DFT results

r2SCAN+rVV10 gives Sc2Se3O10 [P2_1/c, no. 14] a volume of 14.4 Å³ per atom. As measured, it has a volume of 14.50 Å³/atom (298 K, diffraction). r2SCAN+rVV10 gives a (001) slab of V3Se2 [I4/mmm, no. 139] a surface energy of 0.24 J/m2. HSE06 gives Cd2Mg2Te3Se [Cm, no. 8] a computed direct band gap of 2.10 eV. r²SCAN gives Cd3Ti4 [I4/mmm, no. 139] a magnetic moment per atom of 0.00 μB per atom. r2SCAN+rVV10 gives the (110) surface of half-Heusler LiMgP [F-43m] a surface energy of 0.95 J/m2. r2SCAN+rVV10 predicts that As4S4 [C2/c, no. 15] has a volume of 25.0 Å³ per atom. As measured, As4S4 (C2/c) has a volume of 25.38 Å³/atom (diffraction). HSE06 gives GeO [P2_12_12_1, no. 19] a computed direct band gap of 1.67 eV. r²SCAN gives SrDy2O4 [Pnma] a ΔEf of -3.65 eV atom⁻¹.